Simulation summary

* ordered Si0.5Ge0.25Sn0.25 (R3m, #160): PBE (remark: without LO-TO splitting) highest-frequency Γ mode without LO–TO splitting 423 cm-1
* chromium iodide (CrI3), sheet: MACE-MPA-0 (machine-learned potential) (remark: without LO-TO splitting) highest-frequency Γ mode without LO–TO splitting 235 cm-1
* L10 PtPd (P4/mmm, #123): EAM (force field) (remark: without LO-TO splitting) highest-frequency Γ mode without LO–TO splitting 194 cm-1
* W2GeSiO8 (P-4m2, #115): PET-OMat-S (machine-learned potential) (remark: without LO-TO splitting) highest-frequency Γ mode without LO–TO splitting 1046 cm-1
* indium gallium aluminum arsenide (InGa2AlAs4) (P-4m2, #115), -3.6% [100] uniaxial strain, lateral dimensions fixed: PBEsol (remark: without LO-TO splitting) highest-frequency Γ mode without LO–TO splitting 381 cm-1
* chromium molybdenum carbide (CrMoC2) (Pmm2, #25): SevenNet-l3i5 (machine-learned potential) (remark: without LO-TO splitting) highest-frequency Γ mode without LO–TO splitting 627 cm-1
* tin selenide (SnSe2), sheet: SevenNet-l3i5 (machine-learned potential) (remark: without LO-TO splitting) highest-frequency Γ mode without LO–TO splitting 192 cm-1
* rhombohedral BaTiO3, ε_biax = +4.5% in the (0001) plane: PBEsol (remark: without LO-TO splitting) highest-frequency Γ mode without LO–TO splitting 522 cm-1 [experiment: unstrained BaTiO3 (R3m): highest zone-centre phonon = 522 cm⁻¹ (single crystal, Raman scattering)]
* Mo2Cu intermetallic (P-3m1, #164): EAM (force field) (remark: without LO-TO splitting) highest-frequency Γ mode without LO–TO splitting 219 cm-1
* PtCuAl4 intermetallic (P4/mmm, #123): EAM (force field) (remark: without LO-TO splitting) highest-frequency Γ mode without LO–TO splitting 331 cm-1
* 2H-WSe2 (P63/mmc), +1% biaxial strain in the (0001) plane: LDA (remark: without LO-TO splitting) highest-frequency Γ mode without LO–TO splitting 308 cm-1 [experiment: unstrained WSe2 (P63/mmc): highest zone-centre phonon = 310 cm⁻¹ (resonant Raman scattering)]
* tetrataenite (NiFe): PBE (remark: without LO-TO splitting) highest-frequency Γ mode without LO–TO splitting 285 cm-1
* NaYAsBr (P4/mmm, #123): optB88-vdW (remark: without LO-TO splitting) highest-frequency Γ mode without LO–TO splitting 194 cm-1
* TaGe2 (I4/mmm), +1% uniaxial strain along [100]: PET-OMat-S (machine-learned potential) (remark: without LO-TO splitting) highest-frequency Γ mode without LO–TO splitting 207 cm-1
* cassiterite (SnO2), ε_biax = -1% in the (110) plane: AM05 (remark: without LO-TO splitting) highest-frequency Γ mode without LO–TO splitting 764 cm-1 [experiment: unstrained SnO2 (rutile, P42/mnm): highest zone-centre phonon = 779.5 cm⁻¹ (powder, 80 K, Raman spectroscopy)]
* InGaAs2 (P3m1), -3% biaxial strain in the (10-10) plane, other dimensions held: PET-OMat-S (machine-learned potential) (remark: without LO-TO splitting) highest-frequency Γ mode without LO–TO splitting 252 cm-1
* ordered In0.5Ga0.5S, sheet, in the unit cell of InGaSe2: r2SCAN (remark: without LO-TO splitting) highest-frequency Γ mode without LO–TO splitting 297 cm-1
* Cd2SbBr (R-3m): PBE (remark: without LO-TO splitting) highest-frequency Γ mode without LO–TO splitting 116 cm-1
* KGaOSe (Pmm2, #25): MACE-MPA-0 (machine-learned potential) (remark: without LO-TO splitting) highest-frequency Γ mode without LO–TO splitting 438 cm-1
* ordered Hf0.25Zr0.75S2 (P-4m2, #115): MACE-MPA-0 (machine-learned potential) (remark: without LO-TO splitting) highest-frequency Γ mode without LO–TO splitting 329 cm-1
* gadolinium yttrium nitride (GdYN2) (P-6m2, #187), 10 GPa: PBEsol (remark: without LO-TO splitting) highest-frequency Γ mode without LO–TO splitting 468 cm-1
* PbGe2SiO8 (P3m1, #156): MACE-MPA-0+D3(BJ) (machine-learned potential) (remark: without LO-TO splitting) highest-frequency Γ mode without LO–TO splitting 1089 cm-1
* tungsten oxide (WO3) (Pm-3m, #221), uniaxially strained by +1% along [001]: PBE (remark: without LO-TO splitting) highest-frequency Γ mode without LO–TO splitting 547 cm-1
* zirconium beryllium silicide (ZrBeSi) (P63/mmc, #194), biaxially strained by +1.5% in the (10-10) plane, cell otherwise fixed: r2SCAN (remark: without LO-TO splitting) highest-frequency Γ mode without LO–TO splitting 661 cm-1
* CaCdAsI (Pmm2, #25): PBE (remark: without LO-TO splitting) highest-frequency Γ mode without LO–TO splitting 226 cm-1
* VTa intermetallic (Cmmm, #65): MACE-MPA-0 (machine-learned potential) (remark: without LO-TO splitting) highest-frequency Γ mode without LO–TO splitting 175 cm-1
* CoCl2, sheet, +2.4% biaxial strain in its plane: r2SCAN (remark: without LO-TO splitting) highest-frequency Γ mode without LO–TO splitting 252 cm-1
* scandium indium gallium oxide (Sc2InGaO6) (P-3m1, #164), biaxially strained by +2% in the (0001) plane, cell otherwise fixed: PBEsol (remark: without LO-TO splitting) highest-frequency Γ mode without LO–TO splitting 606 cm-1
* InGaSb2 (P3m1), -2% biaxial strain in the (0001) plane: SevenNet-0 (machine-learned potential) (remark: without LO-TO splitting) highest-frequency Γ mode without LO–TO splitting 177 cm-1
* YAl3O6 (R3): LDA (remark: without LO-TO splitting) highest-frequency Γ mode without LO–TO splitting 764 cm-1
* Ru2NiAl intermetallic (Fm-3m, #225): PBEsol (remark: without LO-TO splitting) highest-frequency Γ mode without LO–TO splitting 350 cm-1
* Li2CuTeS3I (Cm, #8): PET-MAD-S 1.6 (machine-learned potential) (remark: without LO-TO splitting) highest-frequency Γ mode without LO–TO splitting 389 cm-1